First-principles data

| Compound | Space group | Case | Functional | Remark | Result | lab value |
|---|---|---|---|---|---|---|
| Ba2Hg5In | Pmmn | (001) surface | RPBE | relaxed again to a volume 10% larger than its try's | DFT (RPBE) adsorption energy for O* -0.22 eV; RPBE adsorption energy of CO -0.31 eV; E$_{ads}$(O) − E$_{ads}$(CO) (RPBE) 0.08 eV | - |
| hexagonal Lu$_{3}$YN$_{4}$ | P6$_{3}$/mmc | neutral nitrogen-site vacancy, under nitrogen-rich conditions | r2SCAN | - | formation enthalpy 3.99 eV | - |
| TmRu2Si2 | I4/mmm | (001) surface, another cut | r2SCAN | - | surface energy per unit area 1.71 J/m^2 | - |
| rhombohedral U$_{16}$Zr$_{16}$C$_{31}$ | R3m | spin-restricted | r2SCAN | - | atomic volume 14.3 A^3/atom | - |
| orthorhombic BeZnAsI | Pna2$_{1}$ | - | HSE06 | - | calculated bandgap 3.03 eV | - |
| (001) orthorhombic ReCoB$_{4}$ surface | Pmma | - | RPBE | - | DFT (RPBE) adsorption energy for C* 1.20 eV | - |
| monoclinic AgBeGaTe$_{3}$ | Cm | - | HSE06 | - | calculated bandgap 0.76 eV | - |
| monoclinic hafnium tetraiodide (HfI$_{4}$) | C2/c | - | G0W0 with spin-orbit coupling | - | calculated bandgap 3.35 eV | - |
| MgHg10TcTe4S8 | P1 | - | r2SCAN+rVV10 | - | largest local moment 2.94 μB; magnetisation μ$_{0M}$ 0.00 T; unsigned degree of spin polarisation at E$_{F}$ 0.00 %; energetic preference for ferromagnetism over the lowest-lying alternative ordering -42 meV per magnetic atom | - |
| orthorhombic NbFe$_{6}$Ge$_{6}$ | Immm | - | r2SCAN | - | formation energy from the elements -0.09 eV/atom | - |
| orthorhombic Mg$_{2}$ZnO$_{3}$ | Cmcm | - | HSE06 | - | calculated bandgap 4.20 eV | - |
| La4Mg3O9 | Cmc21 | - | HSE06 | - | calculated direct gap E$_{g}$^dir 5.07 eV; mass density 5.88 g/cc; E$_{hull}$ (compound itself excluded from the hull) 78 meV/atom | - |
| orthorhombic SiH$_{2}$S | Amm2 | - | r2SCAN+rVV10 | - | total magnetic moment per atom 0.00 Bohr magnetons per atom | - |
| MgHfAs2 | I41/amd | (100) surface | r2SCAN | - | surface energy per unit area 0.56 J/m^2 | - |
| Y4Sc2O9 | C2/m | - | HSE06 | - | calculated direct gap E$_{g}$^dir 5.53 eV | - |
| monoclinic hafnium titanate (HfTiO$_{4}$) | P2/c | spin-restricted | r2SCAN | - | formation energy from the elements -3.54 eV/atom | HfTiO4 (orthorhombic alpha-PbO2 type, disordered, Pbcn): formation enthalpy -2034 kJ/mol, or -3.513 eV/atom (powder, 298 K, oxide-melt solution calorimetry with tabulated oxide enthalpies) |
| chudobaite Mg$_{5}$(HAsO$_{4}$)$_{2}$(AsO$_{4}$)$_{2}$·10H$_{2}$O | - | - | HSE06 | - | total magnetic moment per atom 0.00 Bohr magnetons per atom | - |
| SO2 | Aea2 | start: HSE06 | G0W0 from HSE06 | - | smallest direct quasiparticle gap from G0W0 on top of HSE06 7.71 eV; G0W0 offset of the lowest direct gap above the band gap (HSE06 starting point) 0.77 eV | - |
| hexagonal ScRh$_{3}$Ge$_{2}$ | P6mm | - | r2SCAN | - | calculated bandgap 0.00 eV | - |
| NaSr3SiS3 | I-43m | (100) surface | r2SCAN | - | ionization potential 3.67 eV | - |
| monoclinic TlW$_{2}$O$_{6}$F | C2 | - | r2SCAN+rVV10 | - | mass density 7.64 g/cc; E$_{hull}$ (compound itself excluded from the hull) 3 meV/atom; atomization energy per atom 5.97 eV/atom | - |
| rocksalt zirconium monosulfide | Fm$\bar{3}$m | - | r2SCAN | - | atomic volume 17.8 A^3/atom | ZrS (P4/nmm): volume 19.88 Å³/atom (diffraction) |
| trigonal MnCrHfO$_{7}$ | P$\bar{3}$ | - | r2SCAN | - | shear modulus 37 GPa; Young's modulus E 86 GPa | - |
| tetragonal Sc$_{4}$RuPd$_{3}$ | P4/mmm | - | r2SCAN | - | bulk modulus B$_{0}$ 128 GPa | - |
| rhombohedral YThN$_{2}$ | R$\bar{3}$m | - | r2SCAN | - | total magnetic moment per atom 0.00 Bohr magnetons per atom | - |
| (0001) trigonal Ta$_{2}$N$_{3}$ surface | P$\bar{3}$m1 | - | r2SCAN | - | work function φ 4.98 eV | - |
| (11$\bar{2}$0) hexagonal La$_{3}$AlN surface | P6$_{3}$/mmc | - | r2SCAN | - | surface energy per unit area 1.02 J/m^2 | - |
| Mg2ZrO4 | C2/m | - | HSE06 | - | calculated direct gap E$_{g}$^dir 5.57 eV; calculated band gap in the presence of spin-orbit coupling 5.57 eV | - |
| HfSeS | F-43m | - | r2SCAN+rVV10 | - | total magnetic moment per atom 0.00 Bohr magnetons per atom | - |
| hexagonal magnesium boron nitride (Mg$_{3}$BN$_{3}$) | P6$_{3}$/mmc | - | r2SCAN+rVV10 | - | formation energy from the elements -1.08 eV/atom | - |
| monoclinic Ba$_{3}$Zr$_{2}$S$_{7}$ | C2/m | - | HSE06 | - | calculated direct gap E$_{g}$^dir 1.83 eV | Ba3Zr2S7 (P42/mnm): band gap 1.28 eV (single crystal, 295 K, photoluminescence peak) |
| (11$\bar{2}$0) hexagonal LaTiGe$_{3}$ surface | P6$_{3}$/mmc | - | r2SCAN | - | work function φ 4.19 eV | - |